First-principles data

r2SCAN predicts that the (10-1) surface of Ti7Mo(CO3)16 (P-1) has a surface energy σ of 0.63 J m⁻².
HSE06 gives Rb2SiS3 (C2/m) a formation energy from the elements of -1.23 eV/atom.
r2SCAN+U gives a neutral vacant Ti site in FeTi2O5 (ferrous dititanate) (Cmcm, no. 63) a total magnetic moment change ΔM upon vacancy formation of 0.00 Bohr magnetons.
r2SCAN gives K2Ti2O5 (potassium dititanate) (C2/m, no. 12) a calculated VBM–CBM gap of 3.80 eV.
HSE06 gives BiLa3O7 (Cmcm, no. 63) a calculated VBM–CBM gap of 2.93 eV.
r2SCAN gives AuCu7P16 (P1, no. 1) a volume of 16.3 Å^3/atom.
derived from a search for surface states (r2SCAN) gives scheelite-type strontium molybdate(VI) (I4_1/a, no. 88) a surface band gap as a percentage of the bulk gap at the semi-local level of 98 %.
r2SCAN+U gives the (101) surface plane of double perovskite strontium copper tellurate (remark: may be polar) a surface energy σ of 1.35 J m⁻².
r2SCAN+rVV10 predicts that Cd2BaCl6 (P-31m, no. 162) has a total magnetic moment per atom of 0.00 μB/atom.
the study of a defect (r2SCAN, against HSE06's band edges) predicts that a Mg self-interstitial in β-magnesium molybdate (C2/m, no. 12) has a defect formation energy for a midgap Fermi level, minimized over the allowed atomic chemical potentials of 0.93 eV and a ΔE_f of the interstitial (E_F at mid-gap, μ of the pure element) of -2.59 eV.
r2SCAN predicts that B at an interstitial site in NiMoP2 (P6_3/mmc, no. 194) has a binding energy of a single interstitial B atom of -2.47 eV, a change in cell volume induced by one extra boron atom of 7.8 Å3 and a M_tot(host cell + one B atom) − M_tot(host cell) of 0.00 Bohr magnetons.
r2SCAN gives Zr3Au (Pm-3m) a volume of 20.9 Å^3/atom. Experiment gives Zr3Au (Pm-3n) a volume of 20.64 Å³/atom (diffraction).
r2SCAN predicts that 2H delafossite silver aluminum oxide has a lowest energy change on exchanging the positions of two dissimilar atoms of 7.78 eV.
r2SCAN predicts that Ta2ZrC2 (R-3m, no. 166) has a bulk modulus of 251 GPa.
r2SCAN gives CaSiP2 (I-42d) a volume of 21.6 Å^3/atom.
r2SCAN predicts that the (021) surface plane of Sn7Ge16WO48 (C2, no. 5) has a surface energy σ of 0.88 J m⁻².
r2SCAN gives Pd6Se (Pnma, no. 62) a volume of 15.9 Å^3/atom.
r2SCAN+rVV10 gives the (110) surface plane of A15 OsMo3 (Pm-3n, no. 223) an E_vac − E_F of 4.46 eV.
r2SCAN gives interstitial O in Hf2NbC2 (C2/c) a binding energy of a single interstitial O atom of 5.29 eV, a change in cell volume induced by one extra oxygen atom of -1.2 Å3 and a M_tot(host cell + one O atom) − M_tot(host cell) of 0.00 Bohr magnetons.
r2SCAN predicts that Ag16Hg7PdGe8O32 (P1) has a formation energy from the elements of -0.78 eV/atom.
r2SCAN+U+rVV10 predicts that the (10-1) surface plane of CaMn(C3H2O4)2·4H2O (C2/c, no. 15) has an ionization energy of 5.33 eV.
HSE06 with spin-orbit coupling where it matters, over all directions gives La4Sr3O9 (Cc, no. 9) a m_e* of 2.07 m_e.
HSE06 predicts that FeZnLuO4 (P2_1/m, no. 11) has a max. atomic moment of 3.86 Bohr magnetons, a magnetization of 0.00 T and an energy by which FM order is favored over the best competing order of -85 meV per magnetic atom.
r2SCAN+rVV10 gives Au4Ba3Sb4 (C2/m, no. 12) a modulus of rigidity of 26 GPa and an elastic modulus (E) of 68 GPa.